Calculated properties

[DFT (PBEsol)] tetragonal Pt₃Ni₂Au (space group P4/mmm, no. 123), external pressure of 10 GPa: volume = 13.4 Å³/atom
[r2SCAN+D3(BJ)] trigonal W₂MoS₅Te (space group P3m1, no. 156): volume = 19.0 Å³/atom
[DFT (PBEsol)] tetragonal LaYMo₂B₂N₂ (space group P4mm, no. 99): volume = 13.6 Å³/atom
[PET-OMAD-S (machine-learned potential)] tetragonal CdSb₂ (space group I4₁22, no. 98): volume = 30.6 Å³/atom
[DFT (r2SCAN)] tetragonal TaVFe₄Ga₂ (space group I4/mmm, no. 139): volume = 12.1 Å³/atom
[DFT (PBEsol)] triclinic MgBeSn₂P₂As₂ (space group P1, no. 1), ε_biax = +2% in the (001) plane: volume = 23.7 Å³/atom
[DFT (PBEsol)] Ruddlesden-Popper Ba₂ZrO₄: volume = 16.6 Å³/atom; vs experimental value: volume = 17.16 Å³/atom (diffraction)
[hybrid DFT (HSE06)] Sr2SeH2 (space group I4/mmm): volume = 20.2 Å³/atom
[PET-OMat-S (machine-learned potential)] tetragonal Ni₅SiAs (space group P4/mmm, no. 123): volume = 11.9 Å³/atom
[GFN1-xTB (tight binding)] tetragonal PtS, ε_biax = -1.6% in the (110) plane (remark: doubtful: it relaxed to a cell whose proportions differ from the given one's by over 8%): volume = 18.6 Å³/atom; vs experimental value: unstrained PtS (P42/mmc): volume = 18.36 Å³/atom (diffraction)
[MACE-MPA-0 (machine-learned potential)] orthorhombic ordered BaSn₀.₅Ge₀.₅ (space group Amm2, no. 38), ε_biax = +0.75% in the (001) plane: volume = 37.1 Å³/atom
[SCAN] YB2C2 (space group P4/mbm): volume = 10.2 Å³/atom
[DFT (r2SCAN)] B7NP6 (space group R3): volume = 10.7 Å³/atom
[GFN1-xTB (tight binding)] zinc-blende SiGe (space group F-43m), -1.2% biaxial strain in the (110) plane: volume = 22.8 Å³/atom
[DFT (r2SCAN)] monoclinic Mg₂HfZrN₄ (space group P2/m, no. 10), ε_biax = +1.2% in the (010) plane: volume = 11.5 Å³/atom
[hybrid DFT (HSE06)] monoclinic Sr₂Zn₂In₂GaSn₃ (space group C2, no. 5): volume = 26.3 Å³/atom